First-principles data

When K2Zr11NbTe8(001) surface (Cmmm) is calculated with r²SCAN, the work function is 0.94 eV.
When LiIrSe2 (Pnma) is calculated with r²SCAN, the formation energy is -0.72 eV per atom.
When tetragonal CaTiO3 (I4/mcm) is calculated with rev-vdW-DF2, the density is 4.02 g/cm³ and the energy above competing phases is 20 meV/atom. Experimentally, CaTiO3 (orthorhombic phase II, Pnma) has a density of 4.1 g/cm³ (298 K).
When CuZn alloyed with 2% Be occupying Zn sites is calculated with our DFT code (PBE), the antiphase boundary energy on the glide plane is 124 mJ/m², the antiphase boundary energy on the cross-slip plane is 60 mJ/m² and the change of the lattice constant by the solute is -0.285 %.
When hexagonal boron nitride containing substitutional carbon at B(1,0), B(1,1), N(0,0) and N(1,-1), oxygen at N(-1,-1) and beryllium at B(-1,-1) under a strain of (−1%, −1%) is calculated with ΔSCF with r2SCAN (spin-purified singlet), the zero-phonon line is 3.129 eV.
When Si: silicon with 5 H added, structure af0cd8 is calculated with our DFT code (PBEsol), the energy from the start is 0.08 eV.
We ran DD-r2SCANH on β-Mg2P2O7 and found that its excess of the least direct gap over the band gap by DD-r2SCANH is 0.27 eV.
We ran r²SCAN on Y2RuGe (Fm-3m) and found that its magnetic moment is 0.00 μB per atom.
When K2Th5Si12 (Immm) is calculated with GGA-PBE, the volume is 22.5 Å³ per atom.
When Gd3Ni2 (R-3) is calculated with r²SCAN, the formation energy is -0.24 eV per atom.
When In2ZrI6 (P21/c) is calculated with r2SCAN+rVV10, the magnetic moment is 0.00 μB per atom.
When ScO(OH) (Cmc21) is calculated with an optimally tuned hybrid (PBE-based), the calculated excess of the least direct gap over the band gap, by the optimally tuned hybrid is 0.00 eV, the tuned share of exact exchange at short range is 33.8 % and the spread of the Wannier function that it's tuned on is 1.70 Å².
We ran VASP (PBEsol) on a 4H-SiC crystal grown in hydrogen (10^0 bar, 1800 °C, anion share 0.8) with Al incorporated at 10^20.1 cm⁻³ (remark: hydrogen from H2 or its compound with the anion, whichever gives it the lower chemical potential) and found that its log10 of the holes per cm³ is 19.57, its log10 of the compensating charge per cm³ is 16 and its supersaturation is -0.204 eV.
When the (112) surface of TiCuGe2 (P4/nmm) is calculated with RPBE, the adsorption energy of N by RPBE is -0.10 eV.
When Ba2Pt(001) surface (Cmcm) is calculated with GGA-PBE (remark: perhaps lowered by a distortion), the surface energy is 0.36 J/m².
When interstitial H in LaTh3N5 (R3m) is calculated with the study of a defect (r2SCAN, against HSE06's band edges), the defect's formation energy in mid-gap, under the growth that favours it is 0.63 eV.
We ran GGA-PBE on ScZr2W6 (P-3m1) and found that its formation energy is -0.08 eV per atom.
When Co3AlO6(0001) surface (R3) (nonmagnetic calculation) is calculated with r²SCAN (remark: may be polar), the surface energy is 2.28 J/m².
When LaHO (Pnma) is calculated with vdW-DF-cx, the formation energy is -2.29 eV per atom.
We ran r²SCAN on La2Ni5C3(100) surface (P4/mbm) (nonmagnetic calculation) and found that its surface energy is 1.91 J/m².
We ran HSE (25% exact exchange in Si, 33% in Ge) defect energies in mass action on boron-doped Ge–50% Si alloy grown at 900 °C with a dopant concentration of 10^19.2 cm⁻³ (remark: in holes, at the solubility limit) and found that its log10 of the doping limit per cm³ is 18.55.
When Ba2AgGe2 (Cmcm) is calculated with GGA-PBE, the formation energy is -0.50 eV per atom.
We ran r2SCAN+rVV10 on zinc-blende GeSi (F-43m) and found that its density is 3.95 g/cm³, its energy above competing phases is 13 meV/atom and its cohesive energy is 4.43 eV/atom.
We ran rev-vdW-DF2 on Hf2BCl2 (R-3m) and found that its barrier to sliding is 0.98 meV/Å² and its barrier to sliding, at the harder gap if there are two is 0.98 meV/Å².
When Bi2AcO4I (P4/mmm) is calculated with r²SCAN, the electronic permittivity by r2SCAN is 6.07.
When the 1:1:1 H/I/SiH3-terminated Si(111) surface (ε = −2.5%) is calculated with our DFT code (LDA), the grafting energy is -0.364 eV per site, the ionisation potential is 4.67 eV and the electron affinity is 4.48 eV.
We ran r²SCAN on interstitial O in K8Nb2O9 (P-1) and found that its binding energy of one added O atom is 0.94 eV, its volume that one added O atom takes up is 11.9 Å³ and its change of the cell's net moment with one O atom added is 0.00 μB.
We ran r2SCAN+rVV10 on KAcSbH (P4/nmm) and found that its magnetic moment is 0.00 μB per atom.
When Rh/Ru(0001) at 60 °C and 100 Pa is calculated with RPBE, the lowest exchange energy with the second layer is 0.43 eV and the barrier of O + H is 1.18 eV.
When cubic CaF2 is calculated with r2SCAN+rVV10, the volume is 13.2 Å³ per atom. Experimentally, it has a volume of 13.58 Å³/atom (diffraction).
We ran r2SCAN+rVV10 on YbTe (Fm-3m) (nonmagnetic calculation) and found that its formation energy is -1.84 eV per atom.
We ran r²SCAN on KBr2F (P-6m2) and found that its density is 2.87 g/cm³ and its energy above competing phases is 26 meV/atom.